1. tetragonal CGe13 (No. 119): GGA-PBEsol cell volume per atom 21.1 Å³ per atom
2. rhombohedral CdZn4Se5 (No. 160): HISS cell volume per atom 23.8 Å³ per atom
3. orthorhombic InGa4P3As2 (No. 44): r2SCAN+D4 cell volume per atom 22.0 Å³ per atom
4. Mg4SSe2Te (R3m): LDA cell volume per atom 26.4 Å³ per atom
5. trigonal Au2Se (No. 164): rSCAN cell volume per atom 20.2 Å³ per atom
6. In4AlAsN2Sb2 (Cm): PET-OMat-S (machine-learned potential) cell volume per atom 23.9 Å³ per atom
7. rhombohedral GaAl3PAs3 (No. 160): r²SCAN cell volume per atom 22.2 Å³ per atom
8. tetragonal ScAuAg (No. 107), -2% strain applied along the [110] axis: OFR2 cell volume per atom 17.8 Å³ per atom
9. triclinic SbP3O4F4 (No. 1): rVV10 cell volume per atom 16.1 Å³ per atom
10. monoclinic InGa3N3As (No. 8): BEEF-vdW cell volume per atom 15.5 Å³ per atom
11. cubic CaGeF6 (No. 225): LDA cell volume per atom 15.9 Å³ per atom
12. Au2InGaTe4 (I-4), at 8 GPa: rev-vdW-DF2 cell volume per atom 28.9 Å³ per atom
13. rhombohedral NaLuS2 (No. 166), ε_biax = -1.5% in the (0001) plane: AM05 cell volume per atom 21.0 Å³ per atom [experiment: unstrained NaLuS2 (R-3m): volume 21.69 Å³/atom (300 K, diffraction)]
14. cubic Ti6PdAg (No. 200): optPBE-vdW cell volume per atom 16.6 Å³ per atom
15. cubic Ni6Cu2C (No. 225): PET-OMat-S (machine-learned potential) cell volume per atom 10.5 Å³ per atom
16. tetragonal LaIrGa3 (No. 107): SOGGA cell volume per atom 19.2 Å³ per atom
17. orthorhombic Ag3NiCu2Sn2 (No. 38): LDA cell volume per atom 15.3 Å³ per atom
18. orthorhombic KAl2F7 (No. 65): r²SCAN cell volume per atom 11.1 Å³ per atom
19. CsCl-type KH (No. 221): SevenNet-l3i5+D3(BJ) (machine-learned potential) cell volume per atom 19.7 Å³ per atom [experiment: KH (Fm-3m): volume 23.15 Å³/atom (diffraction)]
20. cubic Tl2PtCl6 (No. 225): r²SCAN cell volume per atom 26.5 Å³ per atom [experiment: volume 25.79 Å³/atom (diffraction)]
21. SrGaAlTe4 (P4/nbm): PBEsol+D3(BJ) cell volume per atom 29.9 Å³ per atom
22. PtPd3 (Pmm2): r²SCAN cell volume per atom 15.1 Å³ per atom
23. monoclinic Si5C2Ge3 (No. 8): GGA-PBEsol cell volume per atom 15.9 Å³ per atom
24. Pb2GeSn (Pmm2), at 1.5 GPa: MACE-MPA-0 (machine-learned potential) cell volume per atom 34.3 Å³ per atom
25. monoclinic ZnPbBr4 (No. 10): rVV10 cell volume per atom 30.5 Å³ per atom
26. trigonal ZrTiS4 (No. 164): r2SCAN+rVV10 cell volume per atom 21.1 Å³ per atom
27. trigonal Pb2SnS2Te (No. 164), at 4 gigapascals: MACE-MPA-0 (machine-learned potential) cell volume per atom 26.9 Å³ per atom
28. tetragonal RhNiCu (No. 99): HSE06 (remark: doubtful) cell volume per atom 12.6 Å³ per atom
29. rhombohedral SrAu4P2 (No. 166): LDA cell volume per atom 18.9 Å³ per atom
30. I3F (Cmc21): PET-MAD-S 1.6+D3(BJ) (machine-learned potential) cell volume per atom 36.2 Å³ per atom
31. tetragonal Hg2SnGeP4 (No. 82): PET-MAD-S 1.6 (machine-learned potential) cell volume per atom 23.9 Å³ per atom
32. rhombohedral BaS2O6 (No. 146): optPBE-vdW cell volume per atom 19.5 Å³ per atom